When the neutral V_Ga defect in CaRh3Ga2 (P6/mmm) (supercell size: 36 atoms, reference: pure elements) is calculated with r²SCAN, the formation enthalpy is 3.06 eV.
We ran HSE on In3Al3As4Sb2 (Cm) and found that its computed widest band gap in the vicinity of the Fermi level is 0.639 eV and its computed energy gap between occupied and unoccupied states is 0.639 eV.
When the MgHf2Ni4Al(10-10) surface (P-3m1) (7.1 Å thick) is calculated with LDA (remark: doubtful: it includes the strain energy of another functional's geometry), the γ_surf is 2.84 J/m2.
We ran GGA-PBEsol on Zn4SSePoTe (I-4) and found that its crystal density is 5.923 g/cm³, its avg. NN distance rNN is 2.451 Å, its cell parameter a is 5.845 Å, its cell parameter along the c axis is 11.64 Å, its mean Te–neighbor distance (4 nearest neighbors) is 2.597 Å and its mean Po–neighbor distance (4 nearest neighbors) is 2.664 Å.
We ran WC on Li12As2BiP (Imm2) (remark: doubtful: it includes the strain energy of another functional's geometry) and found that its energy relative to the composition-weighted average of Li6AsBi and Li6AsP in their P-6m2 forms is 4.396 meV/atom.
We ran GGA-PBEsol on Sr substituting for Ca in CaMgNiGe2 (I-4m2) (1 in 5) and found that its substitution energy is 0.11 eV.
When TaIrRh (P63/mmc) is calculated with PET-OMAD-S (machine-learned potential), the frequency of the lowest Γ-point optical mode (negative values denote imaginary frequencies) is 97.92 1/cm.
Experimentally, BiTeCl (P63mc) has an electron mass of 0.191 m_e (doped, in the basal plane, Shubnikov-de Haas oscillations). When BiTeCl (bismuth tellurium chloride) (P63mc) is calculated with r²SCAN+D3(BJ), the electron effective mass is 0.22 m0.